DFT (PBEsol) gives WTi2Al3 (Amm2, No. 38) (with the lattice vectors of WTi2Si3) a DOS near E_F (about ±0.2 eV) of 0.846 states/eV per atom. vdW-DF-cx gives MnP2Se2 (P-3m1) a DOS near E_F (about ±0.2 eV) of 0.577 states/eV per atom and a maximum spin magnetic moment on a single atom of 2.362 Bohr magnetons. BLYP gives TaMo7 (P4/mmm) (-2.4% uniaxial strain along [110], other dimensions held) (remark: doubtful) a DOS near E_F (about ±0.2 eV) of 0.529 states/eV per atom. HSE06 hybrid DFT gives TaW5Mo (Fmm2, No. 42) a DOS near E_F (about ±0.2 eV) of 0.315 states/eV per atom. rev-vdW-DF2 gives 1T-Nb2CS2 (at p = 1.5 GPa) a DOS near E_F (about ±0.2 eV) of 0.282 states/eV per atom. SOGGA predicts that ZrAuF6 (Fm-3m, No. 225) has a DOS near E_F (about ±0.2 eV) of 0.718 states/eV per atom. r²SCAN+SOC predicts that Ti6Sc2N (P-3m1, No. 164) (remark: doubtful: the average over energy may be far from the value at the Fermi level itself, and can even change the other way) has a DOS near E_F (about ±0.2 eV) of 0.952 states/eV per atom. GFN1-xTB (tight binding) gives NbSi4C5 (R3m) a DOS near E_F (about ±0.2 eV) of 0.486 states/eV per atom. DFT-LDA predicts that Mn2AgSnS4 (I-42m, No. 121) has a DOS near E_F (about ±0.2 eV) of 0.543 states/eV per atom and a maximum spin magnetic moment on a single atom of 3.557 Bohr magnetons. TM gives WAs2 (C2/m, No. 12) a DOS near E_F (about ±0.2 eV) of 0.388 states/eV per atom. revTPSS predicts that CrMn2Ni (Fm-3m) (remark: doubtful) has a DOS near E_F (about ±0.2 eV) of 1.164 states/eV per atom, a ⟨v_F⟩ of 2.150 10⁵ m/s, a degree of spin polarisation around E_F of -29.09 % and a maximum spin magnetic moment on a single atom of 2.809 Bohr magnetons. DFT (PBEsol) gives BaSrRhGe (R3m, No. 160) (-2% biaxial strain parallel to (0001)) a DOS near E_F (about ±0.2 eV) of 1.073 states/eV per atom, a strain energy per atom of 7.906 meV atom⁻¹ and an avg. in-plane stress (+ = tension) of -1.865 GPa. AM05 predicts that 1T-PdSe2 (P-3m1, No. 164) has a DOS near E_F (about ±0.2 eV) of 0.414 states/eV per atom and a ⟨v_F⟩ of 5.720 10⁵ m/s. r2SCAN meta-GGA predicts that Pb2MoO4 (I4/mmm, No. 139) has a DOS near E_F (about ±0.2 eV) of 0.352 states/eV per atom. WC predicts that Nb3Ru4Al (R-3m, No. 166) (with the lattice vectors of Nb3Ru4In) (remark: doubtful: the average over energy may be far from the value at the Fermi level itself, and can even change the other way) has a DOS near E_F (about ±0.2 eV) of 1.014 states/eV per atom. BLYP predicts that SrMnAs (P4/nmm, No. 129) (at p = 4.5 GPa) has a DOS near E_F (about ±0.2 eV) of 0.540 states/eV per atom, a degree of spin polarisation around E_F of -30.61 % and a maximum spin magnetic moment on a single atom of 2.120 Bohr magnetons. HSE06 hybrid DFT predicts that MnP-type NiSi (Pnma) (+6.75% shear strain between [001] and [010]) has a DOS near E_F (about ±0.2 eV) of 0.204 states/eV per atom. r2SCAN meta-GGA gives Ba2Au2Zn (C2/m, No. 12) (+1.6% biaxial strain parallel to (001)) a DOS near E_F (about ±0.2 eV) of 0.671 states/eV per atom, a strain energy per atom of 1.953 meV atom⁻¹ and an avg. in-plane stress (+ = tension) of 0.685 GPa. DFT (PBEsol) gives Pb2FeMoO6 (P4/mmm) a DOS near E_F (about ±0.2 eV) of 0.288 states/eV per atom, a degree of spin polarisation around E_F of -52.88 % and a maximum spin magnetic moment on a single atom of 3.404 Bohr magnetons. PBEsol+SOC gives CaScIrPt (Amm2, No. 38) (with the lattice vectors of CaLaIrPt) a DOS near E_F (about ±0.2 eV) of 0.571 states/eV per atom. PBEsol+SOC gives UCu2P2 (P-3m1, No. 164) (+2.25% biaxial strain parallel to (10-10)) a DOS near E_F (about ±0.2 eV) of 0.973 states/eV per atom, a maximum spin magnetic moment on a single atom of 1.698 Bohr magnetons and a largest magnitude of the atomic orbital moment μ_L of 1.905 Bohr magnetons. Measurements on unstrained UCu2P2 (P-3m1) find an ordered moment of 2 μB (for U). DFT-LDA predicts that NpCo2 (Fd-3m) (+2.25% biaxial strain in the (001) plane, other dimensions held) has a DOS near E_F (about ±0.2 eV) of 2.017 states/eV per atom, a degree of spin polarisation around E_F of 54.89 % and a maximum spin magnetic moment on a single atom of 2.154 Bohr magnetons. Measurements on unstrained NpCo2 (Fd-3m) find an ordered moment of 0.5 μB (powder, for Np, 5 K, polarized neutron diffraction at 60 kOe). vdW-DF2 predicts that Ti3S4Se2 (P3m1, No. 156) (with the lattice vectors of W3S4Se2) has a DOS near E_F (about ±0.2 eV) of 0.327 states/eV per atom. DFT (PBEsol) predicts that K2OsBr6 (Fm-3m, No. 225) (+1% [111] uniaxial strain) has a DOS near E_F (about ±0.2 eV) of 0.531 states/eV per atom, a degree of spin polarisation around E_F of -96.26 %, a maximum spin magnetic moment on a single atom of 1.286 Bohr magnetons, a strain energy per atom of 0.140 meV atom⁻¹ and an applied uniaxial stress (σ > 0 for tension) of 0.229 GPa. HISS predicts that Nb2Mo5 (C2/m, No. 12) ((001) plane strained biaxially by +3%, remaining dimensions unchanged) has a DOS near E_F (about ±0.2 eV) of 0.407 states/eV per atom, a strain energy per atom of 53.08 meV atom⁻¹ and an avg. in-plane stress (+ = tension) of 16.50 GPa. PBEsol+SOC predicts that MgSn (Pm-3m, No. 221) has a DOS near E_F (about ±0.2 eV) of 0.482 states/eV per atom. DFT-LDA predicts that NbNiSi3 (Cmmm) has a DOS near E_F (about ±0.2 eV) of 0.507 states/eV per atom. rMS-RPBEl predicts that NiSbSn (R-3m) (-0.5% biaxial strain in the (0001) plane) has a DOS near E_F (about ±0.2 eV) of 0.517 states/eV per atom. r²SCAN+rVV10 gives Ru2Mo2Si3Ge (P4mm, No. 99) a DOS near E_F (about ±0.2 eV) of 0.598 states/eV per atom. DFT (PBEsol) predicts that SrIr2Si2 (I4/mmm, No. 139) (under uniaxial strain of +3% in the [100] direction, other dimensions fixed) has a DOS near E_F (about ±0.2 eV) of 0.272 states/eV per atom, a strain energy per atom of 13.31 meV atom⁻¹ and an applied uniaxial stress (σ > 0 for tension) of 8.057 GPa. DFT (PBEsol) predicts that TiMoFe2As4 (Pm) has a DOS near E_F (about ±0.2 eV) of 0.812 states/eV per atom, a degree of spin polarisation around E_F of -8.30 % and a maximum spin magnetic moment on a single atom of 1.900 Bohr magnetons. DFT-LDA gives Cr3Ir (Pm-3n, No. 223) a DOS near E_F (about ±0.2 eV) of 1.496 states/eV per atom.